At the PBEsol level, Ru3Ti2Zr2N7 (R3m) (biaxial ε_∥ = -1%, (0001) plane) shows an electronic DOS in a window of about ±0.4 eV centered on the Fermi energy of 0.387 states/eV per atom, an energy relative to the unstrained structure of 3.388 meV/atom and an average in-plane stress (tensile positive) of -4.880 GPa. According to HSE06, ZnY2Si (P4/mmm) has a formation energy per atom of -0.52 eV per atom. At the PBEsol level, Zn6NiMn (I4/mmm) (external pressure of 12 GPa) shows a mean atomic volume of 11.8 Å3/atom. According to TASK, Sr2GeS4 (P21/m) has a calculated direct gap E_g,dir of 3.696 eV. According to MACE-MPA-0 (machine-learned potential), Ni3Pt2CoFe2 (Pmmm) has a Hill-averaged shear modulus G_H of 100.2 GPa, a Young's modulus (Voigt–Reuss–Hill average) of 259.0 GPa, a Poisson's ratio (Hill) of 0.292, a longitudinal wave velocity of the polycrystalline aggregate of 5.298 km s⁻¹, an isotropic aggregate V_S of 2.871 km s⁻¹ and a θ_D from the mean sound velocity of 410.1 K. According to PET-OMat-S (machine-learned potential), ordered InAs0.5Sb0.5 (F-43m) has an E − E(R3m ordering) of 0.040 meV/atom. At the r2SCAN+D3(BJ) level, C20H14S2 (P21/c) (at 3 GPa) shows a mean atomic volume of 8.5 Å3/atom. In experiments on C20H14S2 (P21/c) at ambient pressure, the volume is 10.11 Å³/atom (93 K, diffraction). At the PBEsol level, AlIn5As6 (Pm) shows a mean atomic volume of 27.3 Å3/atom.